compound  space group  system  theory  remark  result  lab value
LiCoSe2  R-3m  -  HSE03  -  computed bandgap energy 0.9 eV  -
Ti6CrNi5  Cmmm  -  PBEsol+DMFT  -  largest paramagnetic-state d-shell local moment at long times 0.177 μ_B; maximum equal-time d-shell moment 1.891 μ_B; quasiparticle mass renormalization 1.285  -
NbTe  P63/mmc  -  PET-OMAD-S (machine-learned potential)  -  V/N 21 Å3/atom  -
LiAlSnSe4  I-4  -  WC  -  computed bandgap energy 1.7 eV  -
Nb10Ga7  P-31m  -  r²SCAN  -  second-order elastic constant C33 311.1 GPa; second-order elastic constant C44 81.63 GPa; polycrystalline Poisson's ratio ν (Hill average) 0.265; speed of sound (longitudinal, polycrystalline) 6.021 km s⁻¹; polycrystalline transverse sound velocity 3.406 km s⁻¹; θD^el 439.8 K  -
Sr2ZrPbO6  I4/m  -  HSE  -  computed Eg^dir 3.973 eV  -
CrPd6In  P4/mmm  +1.5% uniaxial strain along [100], other dimensions held  GAM  -  net magnetization 0.0 μB per atom  -
ZrNiSi3  P2/m  -  HSE  -  V/N 15 Å3/atom  -
K2PbSnGeSe4  Cm  -  GGA-PBEsol  -  threshold energy for strong absorption (10 per micrometer) 1.458 eV; R at 589 nm 38.49 %; 589 nm refractive index 3.795; extinction coefficient at 589 nm 1.300; 193 nm refractive index 1.179; extinction coefficient at 193 nm 1.771  -
TiS2  Pa-3  -  LDA (VWN)  doubtful: it includes the strain energy of another functional's geometry  relative energy E_rel (reference: C2/m structure) 100.7 meV atom⁻¹  -
C12H11Cl3CoN6  P-1  -  r2SCAN+D3(BJ)  -  b-axis lattice constant 9.670 Å; length of lattice vector c 12.37 Å; theoretical density 1.746 g/cm³; avg. NN distance rNN 1.250 Å; smallest first-neighbour distance of chlorine 2.024 Å; maximum distance from Cl to its first-shell neighbors 2.547 Å  a = 6.717, b = 9.674, c = 12.513 Å (single crystal, 100 K, single-crystal X-ray diffraction, on the paper's own axes)
trigonal Se  -  -  HSE06@PBE  -  computed bandgap energy 1.5 eV  band gap = 1.8 eV (grey (trigonal))